Calculated properties

r2SCAN predicts that TaNbO5 in C2/m (-2.4% uniaxial strain along [010]) has an a-axis length of 7.744 Å, a b-axis lattice constant of 7.535 Å, a unit-cell edge length c of 6.968 Å, a mass density of 6.162 g/cm³, an average nearest-neighbor distance of 1.901 Å and a smallest first-neighbour distance of tantalum of 1.909 Å.
In the lab, Rb2HgF4 (I4/mmm) at ambient pressure shows a = 4.556 Å (single crystal, single-crystal diffraction). r2SCAN gives tetragonal Rb2HgF4 in I4/mmm (at 1.5 gigapascals) an a-axis length of 4.528 Å, a mass density of 5.309 g/cm³, an average nearest-neighbor distance of 2.370 Å, a smallest first-neighbour distance of mercury of 2.257 Å, a d_max from Hg to its first coordination shell of 2.264 Å and a volume strain ε_V of -3.408 %.
PBEsol predicts that GaAlNP in P3m1 (-2.4% uniaxial strain along [11-20]) has an a-axis length of 3.508 Å, a unit-cell edge length c of 5.831 Å, a mass density of 3.854 g/cm³, an average nearest-neighbor distance of 2.025 Å, a smallest first-neighbour distance of gallium of 2.070 Å and a d_max from Ga to its first coordination shell of 2.335 Å.
PBEsol predicts that monoclinic PdRuCo8 in P2/m has an a-axis length of 6.157 Å, a b-axis lattice constant of 2.530 Å, a unit-cell edge length c of 7.466 Å, a mass density of 10.04 g/cm³, an average nearest-neighbor distance of 2.434 Å and a ∠(a, c) of the conventional cell of 105.2 deg.
PBE gives K3Mo2Cl9 in P63/mmc (+1.2% biaxial strain in the (0001) plane) an a-axis length of 7.259 Å, a unit-cell edge length c of 17.55 Å, a mass density of 2.605 g/cm³, an average nearest-neighbor distance of 2.636 Å, a smallest first-neighbour distance of potassium of 3.317 Å and a d_max from K to its first coordination shell of 4.037 Å.
PBE gives InGaNAs in R3m (+1% uniaxial strain along [0001]) an a-axis length of 3.804 Å, a unit-cell edge length c of 18.95 Å, a mass density of 5.735 g/cm³, an average nearest-neighbor distance of 2.162 Å, a smallest first-neighbour distance of gallium of 1.969 Å and a d_max from Ga to its first coordination shell of 1.969 Å.
PBEsol gives trigonal Ga6PN5 in P31m (under biaxial strain of +1% in the (0001) plane) an a-axis length of 5.758 Å, a unit-cell edge length c of 5.339 Å, a mass density of 5.626 g/cm³, an average nearest-neighbor distance of 1.991 Å, a smallest first-neighbour distance of phosphorus of 2.282 Å and a d_max from P to its first coordination shell of 2.300 Å.
PBEsol gives tetragonal BaMnPAs in I4/mmm an a-axis length of 3.917 Å, a unit-cell edge length c of 23.09 Å, a mass density of 5.589 g/cm³, an average nearest-neighbor distance of 2.687 Å, a smallest first-neighbour distance of barium of 3.309 Å and a d_max from Ba to its first coordination shell of 3.917 Å.
PBEsol gives CsAuBr2Cl in Cm an a-axis length of 10.70 Å, a b-axis lattice constant of 10.74 Å, a unit-cell edge length c of 7.699 Å, a mass density of 5.477 g/cm³, an average nearest-neighbor distance of 2.690 Å and a ∠(a, c) of the conventional cell of 133.9 deg.
PBEsol gives HfZr3O8 in Amm2 an a-axis length of 3.579 Å, a b-axis lattice constant of 7.155 Å, a unit-cell edge length c of 10.33 Å, a mass density of 7.285 g/cm³ and an average nearest-neighbor distance of 2.071 Å.
PBEsol gives orthorhombic B3NP2 in Imm2 (under biaxial strain of +3% in the (100) plane) an a-axis length of 2.972 Å, a b-axis lattice constant of 9.282 Å, a unit-cell edge length c of 4.362 Å, a mass density of 2.992 g/cm³, an average nearest-neighbor distance of 1.742 Å and a smallest first-neighbour distance of nitrogen of 1.611 Å.
PBE predicts that tetragonal GeTiO4 in P-42_1m (under biaxial strain of -0.8% in the (001) plane) has an a-axis length of 4.515 Å, a unit-cell edge length c of 5.964 Å, a mass density of 5.040 g/cm³, an average nearest-neighbor distance of 1.923 Å, a smallest first-neighbour distance of oxygen of 1.911 Å and a d_max from O to its first coordination shell of 1.969 Å.
LDA predicts that orthorhombic Hf3SnO8 in Amm2 (under biaxial strain of +3.6% in the (001) plane) has an a-axis length of 3.642 Å, a b-axis lattice constant of 7.358 Å, a unit-cell edge length c of 10.15 Å, a mass density of 9.552 g/cm³, an average nearest-neighbor distance of 2.067 Å and a smallest first-neighbour distance of tin of 2.062 Å.
PBE+U gives rhombohedral Y4TiMn3O14 in R-3m an a-axis length of 7.102 Å and a unit-cell edge length c of 17.46 Å.
When Ti5Al2C3 (R-3m) is measured, a = 3.064, c = 48.23 Å (powder, X-ray diffraction). PBE predicts that Ti5Al2C3 MAX phase has an a-axis length of 3.075 Å, a unit-cell edge length c of 48.57 Å, a mass density of 4.125 g/cm³ and an average nearest-neighbor distance of 2.262 Å.
rev-vdW-DF2 predicts that hexagonal HgSiNP in P-6m2 has an a-axis length of 3.796 Å, a unit-cell edge length c of 6.296 Å, a mass density of 5.783 g/cm³ and an average nearest-neighbor distance of 2.192 Å.
PBE gives trigonal TiMoC in P3m1 an a-axis length of 3.014 Å, a unit-cell edge length c of 4.820 Å, a mass density of 6.824 g/cm³, an average nearest-neighbor distance of 2.119 Å, a smallest first-neighbour distance of carbon of 2.116 Å and a d_max from C to its first coordination shell of 2.125 Å.
LDA gives ZrIr4Zn in F-43m (at 3 GPa) an a-axis length of 7.222 Å, a mass density of 16.32 g/cm³, an average nearest-neighbor distance of 2.693 Å, a smallest first-neighbour distance of zinc of 2.993 Å, a d_max from Zn to its first coordination shell of 3.127 Å and a volume strain ε_V of -1.083 %.
PBEsol predicts that Cs2BaSnI6 in P4/m (-1% biaxial strain in the (001) plane) has an a-axis length of 8.633 Å, a unit-cell edge length c of 6.573 Å, a mass density of 4.350 g/cm³, an average nearest-neighbor distance of 3.305 Å, a smallest first-neighbour distance of iodine of 3.089 Å and a d_max from I to its first coordination shell of 3.341 Å.
r2SCAN predicts that Au3Ge in Fm-3m (at 10 GPa) has an a-axis length of 6.444 Å, a mass density of 16.47 g/cm³, an average nearest-neighbor distance of 2.791 Å, a smallest first-neighbour distance of germanium of 2.791 Å, a d_max from Ge to its first coordination shell of 2.791 Å and a volume strain ε_V of -6.368 %.
r2SCAN gives orthorhombic Sr2LaTaO6 in Pmm2 (at 2 gigapascals) an a-axis length of 3.992 Å, a b-axis lattice constant of 7.754 Å, a unit-cell edge length c of 5.423 Å, a mass density of 5.848 g/cm³, an average nearest-neighbor distance of 2.098 Å and a mean bond length between the Sr site and its 8 nearest neighbours of 2.776 Å.
PBE gives tetragonal Lu12Fe3In2 in I4/mmm an a-axis length of 9.553 Å and a unit-cell edge length c of 9.181 Å.
rVV10 gives AlB3N2As2 in Pmm2 an a-axis length of 3.161 Å, a b-axis lattice constant of 6.652 Å, a unit-cell edge length c of 5.503 Å, a mass density of 3.405 g/cm³ and an average nearest-neighbor distance of 1.639 Å.
PBEsol predicts that orthorhombic Sr2Cu3O5 in Immm (under biaxial strain of -1% in the (100) plane) has an a-axis length of 3.442 Å, a b-axis lattice constant of 3.875 Å, a unit-cell edge length c of 18.17 Å, a mass density of 6.111 g/cm³, an average nearest-neighbor distance of 2.058 Å and a smallest first-neighbour distance of strontium of 2.588 Å.